formula  space group  case  observed  theory  remark  result
TaNbO5  P2/m  -  -  DFT (LDA)  -  calculated smallest direct gap 2.654 eV
Ag2CoSn  Fm-3m  -  -  SevenNet-0 (machine-learned potential)  -  V/N 17.7 A^3/atom
B1 AlN  -  -  a = 4.04 Å (rocksalt); AlN (phase not stated): density = 3.26 g/cm³ (298 K, hexagonal)  DFT-r2SCAN  -  unit-cell edge length a 4.034 angstrom; ρ 4.148 g cm⁻³; ⟨d_NN⟩ 2.017 angstrom; minimum first-shell coordination distance d_min of Al 2.017 angstrom; longest Al–X distance (X = first-shell neighbor) 2.017 angstrom
KAuS  Cmcm, No. 63  -2.4% axial strain in the [001] direction  -  LDA (VWN)  -  average electron effective mass 0.41 m0
MgZnO2  P3m1, No. 156  -  -  revPBE  -  V/N 12.7 A^3/atom
ZrF  R-3m, No. 166  -  -  optB88-vdW  -  V/N 16.6 A^3/atom
Bi2RuFeO6  R3  +2% biaxial strain in the (0001) plane, other dimensions held  -  DFT-PBE  -  net spin moment 0.38 μB per atom
LuAgSe2  P2_12_12_1, No. 19  -  -  DFT-r2SCAN  -  calculated VBM–CBM gap 1.60 eV
In2AsSb  P3m1, No. 156  -  -  SCAN  doubtful: it includes the strain energy of another functional's geometry  ΔE_f -0.21 eV per atom
Na2CaZrO4  P1, No. 1  -  -  MACE-MPA-0+D3(BJ) (machine-learned potential)  -  K_0 90 GPa
CsLiTa2O6  Pmm2  -  -  DFT-PBEsol  -  calculated VBM–CBM gap 2.76 eV
Sn3HfF10  Pmmm, No. 47  -  -  BLYP  -  orientationally averaged effective hole mass (harmonic average) 2.132 m0
ScAlGaN3  Cm, No. 8  -  -  DFT-PBEsol  -  average electron effective mass 0.27 m0
Al2SbAs  R3m, No. 160  -2.4% (0001) biaxial strain, out-of-plane dimension fixed  -  HSE06@PBE  -  calculated smallest direct gap 1.147 eV
Na2TaBiO6  P4/mmm, No. 123  -  -  MACE-MPA-0 (machine-learned potential)  -  isotropic shear modulus μ (Hill approximation) 80.10 GPa; VRH Young's modulus 201.0 GPa; C11 312.1 GPa; C12 46.54 GPa; C13 44.09 GPa; C33 336.7 GPa
K2MoCl6  Fm-3m, No. 225  -  volume = 26.55 Å³/atom (diffraction)  DFT-PBEsol  -  V/N 25.3 A^3/atom